Computed values

[r2SCAN+U] triclinic Sr23Ni24CrO72 [P1, #1]: formation energy from the elements = -1.83 eV per atom
[DFT (r2SCAN)] h-ScRuSi, (10-11) slab: surface energy γ = 2.24 J/m2
[r2SCAN+rVV10] InGa2Te3 [C2/m]: formation energy from the elements = -0.41 eV per atom
[DFT (r2SCAN)] K2Ag2GeSe4 [Fddd]: theoretical density = 4.48 g/cm3, signed distance to the hull of all other phases (positive above) = -18 meV per atom, cohesion energy = 3.13 eV per atom; vs lab value: K2Ag2GeSe4 (orthorhombic): density = 4.56 g/cm³ (X-ray density)
[DFT (r2SCAN)] rhombohedral Li3NdSe3 [R-3, #148]: formation energy from the elements = -1.70 eV per atom
[DFT (r2SCAN)] monoclinic Sr2CeMnO6 [P2_1/c, #14], start: r²SCAN: starting DFT (r2SCAN) gap for G0W0 = 2.44 eV
[DFT (r2SCAN)] triclinic YMg3V4O12 [P1, #1]: shear modulus G = 95 GPa, modulus of elasticity in tension = 247 GPa
[DD-r2SCANH with spin-orbit coupling] Cd5TeS4 [I-4m2]: computed bandgap energy = 1.64 eV; vs lab value: CdS0.8Te0.2 (alloy, wurtzite, P63mc): optical gap = 2.0 eV (film, direct allowed transition, optical transmission)
[DFT (r2SCAN)] tetragonal Ca7PbMo8O32 [I-4, #82]: K0 = 82 GPa
[DFT (r2SCAN)] tetragonal LiCuO [I4/mmm, #139]: volume per atom = 11.2 Å^3/atom; vs lab value: volume = 11.50 Å³/atom (diffraction)
[r2SCAN+U] monoclinic Sr3HgV12O32 [C2/m, #12]: formation energy from the elements = -2.48 eV per atom
[DFT (r2SCAN)] orthorhombic PrPd2Al [Pnma, #62]: formation energy from the elements = -0.89 eV per atom
[DFT (r2SCAN)] monoclinic Sc(TeO3)F [P2_1/m, #11]: theoretical density = 4.41 g/cm3, signed distance to the hull of all other phases (positive above) = 38 meV per atom, cohesion energy = 5.17 eV per atom
[hybrid DFT (HSE06)] 2H-zinc monoselenide: computed Eg (direct) = 2.46 eV, computed E_gap with SO coupling = 2.32 eV; vs lab value: band gap = 2.8 eV (wurtzite, 0 K, direct), band gap = 2.83 eV (wurtzite)
[DFT (r2SCAN)] monoclinic ZrMoSb4 [Cm, #8]: volume per atom = 23.4 Å^3/atom
[HSE06+D3] rhombohedral ordered Cd0.5Zn0.5Te0.5Se0.5 [R3m, #160]: formation energy from the elements = -0.62 eV per atom
[DFT (r2SCAN)] monoclinic Tl4ThTe4 [C2/m, #12]: theoretical density = 7.50 g/cm3, signed distance to the hull of all other phases (positive above) = 5 meV per atom, cohesion energy = 3.35 eV per atom
[DFT (r2SCAN)] triclinic BGGSe (BaGa2GeSe6) [P1, #1]: theoretical density = 5.00 g/cm3, signed distance to the hull of all other phases (positive above) = 6 meV per atom, cohesion energy = 3.66 eV per atom; vs lab value: BaGa2GeSe6 (trigonal, R3): density = 5.201 g/cm³ (calculated from lattice parameters, X-ray)
[DFT (r2SCAN)] Hf3Ni4Ge2Si2 [Immm]: formation energy from the elements = -0.75 eV per atom
[DFT (r2SCAN)] triclinic Zr42Ru14O14N [P1, #1], spin polarization neglected: theoretical density = 7.69 g/cm3, cohesion energy = 6.68 eV per atom, total DOS at the Fermi energy = 0.473 per eV per atom
[DFT (r2SCAN)] triclinic AgZn3GaS5 [P1, #1]: net magnetic moment μ = 0.00 μ_B/atom
[hybrid DFT (HSE06)] TiNbSbO6 [Pna21]: computed Eg (direct) = 3.28 eV, computed E_gap with SO coupling = 3.15 eV
[DFT (r2SCAN)] rhombohedral PrCo12B6 [R-3m, #166]: shear modulus G = 122 GPa, modulus of elasticity in tension = 307 GPa
[DFT (r2SCAN)] orthorhombic Sr2BN2F [Pnma, #62]: theoretical density = 3.94 g/cm3, signed distance to the hull of all other phases (positive above) = -18 meV per atom, cohesion energy = 5.42 eV per atom; vs lab value: Sr2BN2F (orthorhombic): density = 3.933 g/cm³ (X-ray density)